When In1 Lu4 N3 in No. 194 is calculated with r2SCAN meta-GGA, the magnetic moment is 0.0 μB per atom.
We ran r2SCAN meta-GGA on Ni3RhSi8 in Pm-3m and found that its density is 5.18 g/cm³, its energy above competing phases is -3 meV/atom, its cohesive energy is 5.13 eV/atom and its states at Fermi level is 0.17 per eV per atom.
When Ca3 O7 Ti2 in No. 139 is calculated with HSE06 hybrid DFT, the theoretical band gap is 3.4 eV. Measurements on Ca3 O7 Ti2 (Cmc21) find a band gap of 3.94 eV (single crystal, 300 K, optical absorption).
We ran r2SCAN meta-GGA on Al1 K1 Se2 in No. 140 and found that its density is 3.55 g/cm³, its energy above competing phases is 31 meV/atom and its cohesive energy is 3.70 eV/atom.
We ran HSE06 hybrid DFT on Li2GeN2 in P21/c and found that its theoretical band gap is 4.2 eV.
We ran r²SCAN+D4 on I1 O3 in No. 2 and found that its magnetic moment is 0.0 μB per atom.
We ran r²SCAN+rVV10 on As24 Cd15 Mn1 P8 Sn16 in No. 1 and found that its volume is 27 Å³ per atom.
We ran r²SCAN+rVV10 on the P5 Sc1(100) surface in No. 11 and found that its semilocal electron affinity is 4.87 eV and its semilocal ionisation energy is 5.23 eV.
We ran r²SCAN+rVV10 on a neutral vacant Ag site in Ag1 Al1 Te4 Zn2 in No. 121 (under silver-rich conditions) and found that its formation energy is 0.7 eV.
We ran r²SCAN+rVV10 on Rb1 S4 Sn1 in No. 14 and found that its magnetic moment is 0.0 μB per atom.
We ran r2SCAN meta-GGA on Co6 Ge6 U1 in No. 191 and found that its formation energy is -0.1 eV per atom.
We ran r2SCAN meta-GGA on the Au1 Mg1 Y1(11-20) surface in No. 189 (remark: on the Y2Mg side of (11−20), next to Y) and found that its energy of CH4's fragments side by side in r2SCAN is -0.71 eV.
When HfFeAl in Amm2 is calculated with r2SCAN meta-GGA, the density is 9.28 g/cm³, the energy above competing phases is 9 meV/atom, the cohesive energy is 5.30 eV/atom and the states at Fermi level is 0.56 per eV per atom.
When Al1 In3 O6 in No. 148 is calculated with r²SCAN+rVV10, the volume is 12 Å³ per atom.
We ran r²SCAN+rVV10 on the Cu2 Ta3(110) surface in No. 139 and found that its work function is 4.9 eV.
We ran derived from HSE06, and from the study of doping limits (r²SCAN, against HSE06's band edges) on ε-VO(PO4) in Cc and found that its span between the two doping limits is 2.51 eV.
When CuCd2GaTe4 in Pmn21 is calculated with r2SCAN meta-GGA, the theoretical band gap is 0.8 eV.
When Ni2 Ti3 Zn3 in No. 189 is calculated with r2SCAN meta-GGA, the formation energy is -0.3 eV per atom.
We ran a hybrid's calculation of manganese's light (HSE06 ΔSCF on r²SCAN+U's structure, scaled to measurement) on Zn3Se2S in Cc and found that its energy of Mn²⁺'s emission is 2.147 eV.
We ran r2SCAN meta-GGA on As3 Hf2 Si1 in No. 115 and found that its density is 9.34 g/cm³, its energy above competing phases is 12 meV/atom, its cohesive energy is 5.16 eV/atom and its states at Fermi level is 0.26 per eV per atom.
When ilmenite-type ZnSnO3 is calculated with TASK, the theoretical band gap is 3.1 eV. Experimentally, it has a band gap of 3.7 eV (powder, optical absorption).
When Cu5 Ge2 Se7 in No. 5 is calculated with r2SCAN meta-GGA, the volume is 21 Å³ per atom.
When the Co4 Fe5 Ge1(100) surface in No. 12 is calculated with RPBE, the adsorption energy of O by RPBE is -0.269 eV.
We ran r²SCAN+rVV10 on the (102) surface of defect chalcopyrite ZnGa2S4 in I-4 and found that its surface energy is 0.8 J/m².